Benchmark for C2O2Cl4 (P21/c)

Volume: lab: 20.43 Å³/atom (diffraction) | calculated: r²SCAN+rVV10 19.81 Å³/atom